Calculated properties

Q: What does r²SCAN give for monoclinic La1 O4 Sc2 in C2/m?
A: The atomic volume is 12.8 Å³/atom.

Task: estimate the r²SCAN result for claudetite As2O3 in P21/c.
Answer: atomic volume 17.1 Å³/atom
Measurements on it find a volume of 15.30 Å³/atom (diffraction).

Q: What does r2SCAN+rVV10 give for orthorhombic Sc2 Sr1 Te4 in Pnma?
A: The atomic volume is 30.6 Å³/atom.

Q: What does r²SCAN give for Ca2WTeO8 in P2/c?
A: The atomic volume is 13.7 Å³/atom.

Q: What does r²SCAN give for Cs2KLaF6 in P21/c?
A: The atomic volume is 22.7 Å³/atom.

Task: estimate the r2SCAN+rVV10 result for Na7O3(OH) in P4/nmm.
Answer: atomic volume 13.4 Å³/atom

Task: estimate the HSEsol result for orthorhombic Ge1 Mg31 S8 Te24 in Cmm2.
Answer: atomic volume 30.1 Å³/atom

Task: estimate the r²SCAN result for cubic Ba2 Li1 O6 Os1 in Fm-3m.
Answer: atomic volume 13.3 Å³/atom
Measurements on Ba2 Li1 O6 Os1 (Fm-3m) find a volume of 13.31 Å³/atom (diffraction).